Crystal, Symmetry, Case, Functional, Remark, Result, experiment
Sn2Pb3Si3, P3m1, -, SevenNet-l3i5 (machine-learned potential), -, bulk modulus 41 GPa, -
rhombohedral Ga₈P₃NAs₄, R3m, "biaxial ε∥ = +1.5%, (0001) plane", DFT-PBE, -, theoretical Eg 0.00 eV, -
orthorhombic Mn₂Sr₂O₅, Pbam, "biaxial ε∥ = +1.5%, (010) plane", DFT-r2SCAN, not the ground state, "maximum spin magnetic moment on a single atom 3.649 Bohr magnetons; strain energy 3.694 meV/atom; average in-plane normal stress (+ tensile, − compressive) 3.247 GPa", "unstrained Mn2Sr2O5 (Pbam): ordered moment = 3.44 μB (for Mn, 20 K, neutron powder diffraction)"
hexagonal TaTiSi₂, P6̄m2, sheared by +3.38% between the [112̄0] and [0001] axes, DFT-r2SCAN, -, density of states N(E) averaged over approximately EF ± 0.2 eV 0.398 states/eV per atom; average Fermi velocity 6.969 10⁵ m/s; strain energy 6.648 meV/atom; shear stress 4.074 GPa, -